Simulation summary

SnTiS$_2$Se$_2$ (P3m1) | rVV10 | volume 23 Å³ per atom
pyrite-type SnO$_2$ (Pa$\bar{3}$), under uniaxial strain of -0.5% in the [111] direction | HSE06 | volume 11 Å³ per atom [experimental value: unstrained SnO2 (P42/mnm): volume 11.92 Å³/atom (diffraction)]
Tl$_2$Ga$_2$Se$_3$Te (R3m) | r2SCAN+D3(BJ)-ATM | volume 29 Å³ per atom
SnGeSi4 (I-4m2), -0.75% biaxial strain in the (001) plane | PBEsol | volume 22 Å³ per atom
BAl$_4$As$_4$Sb (I$\bar{4}$m2) | PBEsol | volume 22 Å³ per atom
ZrVSn (I4/mmm) | HSE06 | volume 19 Å³ per atom
Na$_2$LiInBr$_2$Cl$_4$ (P1), under uniaxial strain of -1.6% in the [100] direction | PET-OMat-S (machine-learned potential) | volume 28 Å³ per atom
Ga2GeSe (I-42d) | PBEsol | volume 24 Å³ per atom
WNi$_2$Pd$_2$ (Cm) | rMS-RPBEl | volume 13 Å³ per atom
Hf$_2$TiSe$_4$Te$_2$ (C2/m) | rVV10 | volume 27 Å³ per atom
FeIr3 (I4/mmm) | SevenNet-l3i5 (machine-learned potential) | volume 14 Å³ per atom
Sn$_3$WS$_6$Se$_2$ (P3m1) | r2SCAN+rVV10 | volume 23 Å³ per atom
AlNb$_5$ (Cmmm), 7.5 GPa | r2SCAN | volume 17 Å³ per atom
tetragonal PbTiO$_3$, +4.5% biaxial strain parallel to (110) | PBEsol | volume 14 Å³ per atom [experimental value: unstrained PbTiO3 (P4mm): volume 12.67 Å³/atom (158 K, diffraction)]
NaNCO (R3m) | SevenNet-0 (machine-learned potential) | volume 15 Å³ per atom [experimental value: volume 13.93 Å³/atom (diffraction)]
TaMo$_5$ (P2/m) | r2SCAN | volume 16 Å³ per atom